Calculated properties

When NbSnPtTe6 (R3, rhombohedral) (ε_biax = +1% in the (0001) plane) is calculated with r2SCAN+rVV10, the unit cell dimension a is 7.270 Å, the c lattice constant is 17.37 Å, the mass density is 7.346 g/cm³, the avg. NN distance rNN is 2.751 Å, the shortest Nb nearest-neighbour distance is 2.767 Å and the longest Nb–X distance (X = first-shell neighbor) is 2.814 Å.
When Ca2Ru2O7 (Fd-3m, cubic) is calculated with r2SCAN-L, the DOS near EF (about ±0.4 eV) is 0.702 states/eV per atom.
When RuGe2 (Cmce, orthorhombic) is calculated with HISS, the DOS near EF (about ±0.4 eV) is 0.390 states/eV per atom.
We ran r2SCAN+D3(BJ) on C9H9ClO3 (P21, monoclinic) (1 GPa) (remark: doubtful: two programs disagree under rVV10) and found that its me* is 5.96 m0.
We ran PBEsol on Y4Co3Zn (Pmm2) (+1% biaxial strain in the (010) plane) and found that its net magnetization is 0.15 Bohr magnetons per atom.
We ran MACE-MPA-0 (machine-learned potential) on ordered Hf0.5Zr0.5Fe2 (P-3m1, trigonal) and found that its bulk modulus K is 157 GPa.
We ran AM05 on BNT (C2/m, monoclinic) and found that its E_form is -2.52 eV/atom.
We ran PBEsol on cerium fluorosulfide (P4/nmm, tetragonal) (ε_biax = -0.75% in the (001) plane) and found that its unit cell dimension a is 3.852 Å, its c lattice constant is 6.943 Å, its mass density is 6.164 g/cm³, its avg. NN distance rNN is 2.631 Å, its shortest S nearest-neighbour distance is 2.845 Å and its longest S–X distance (X = first-shell neighbor) is 3.400 Å. Experiment gives unstrained CeSF (PbFCl type, P4/nmm) a = 3.99 Å (X-ray powder diffraction). Experiment gives unstrained CeSF (tetragonal PbFCl type, P4/nmm) a density of 5.678 g/cm³ (X-ray density).
We ran DD-r2SCANH on C3H20Cl2N2O5Pt (P-1, triclinic) (2 GPa) and found that its calculated minimum direct band gap is 5.578 eV.
When Ag2SnSiTe4 (P1, triclinic) (+3% axial strain in the [010] direction) is calculated with HSE06, the calculated minimum direct band gap is 0.787 eV.
We ran r2SCAN on orthorhombic cadmium metatitanate (Pnma, orthorhombic) and found that its mass density is 6.255 g/cm³, its avg. NN distance rNN is 2.028 Å, its unit cell dimension a is 5.438 Å, its unit-cell parameter b is 7.641 Å, its c lattice constant is 5.322 Å and its mean Cd-site bond distance (CN = 4) is 2.308 Å. As measured, CdTiO3 (Pnma) has a density of 6.5 g/cm³ (orthorhombic, 298 K) and a = 5.422, b = 7.62, c = 5.307 Å (295 K, neutron powder diffraction, on the paper's own axes).
We ran PET-MAD-S 1.6 (machine-learned potential) on Zn2Si2PSb2As (P1) (P1 order with 50% unlike pairs) and found that its Hill-averaged shear modulus GH is 37.99 GPa, its E_VRH is 94.67 GPa, its highest phonon frequency at q = 0 for the cell used in the calculation is 423.0 cm^-1, its total energy with respect to the C2-ordered phase is -2.805 meV per atom, its Poisson's ratio (Hill) is 0.246 and its longitudinal sound velocity vl (polycrystalline) is 4.896 km s⁻¹.
We ran PBEsol+SOC on PuPt2 (Fd-3m) and found that its DOS near EF (about ±0.2 eV) is 2.255 states/eV per atom, its largest on-site spin moment is 4.680 Bohr magnetons and its magnitude of the largest atomic orbital magnetic moment is 2.573 Bohr magnetons.
We ran r2SCAN+rVV10 on C10H4N2S2 (P21/c, monoclinic) (ε_biax = +1% in the (010) plane) and found that its average volume per atom is 12.2 Å3/atom. When unstrained C10H4N2S2 (P21/c) is measured, the volume is 12.86 Å³/atom (293 K, diffraction).
When HfNb2Si2C5 (P3m1) is calculated with PET-OMat-S (machine-learned potential), the lowest Γ-point phonon frequency excluding acoustic modes (imaginary reported as negative) is 47.37 cm^-1.
When Ir6Al5Si (Cmmm, orthorhombic) is calculated with PBEsol, the average volume per atom is 13.3 Å3/atom.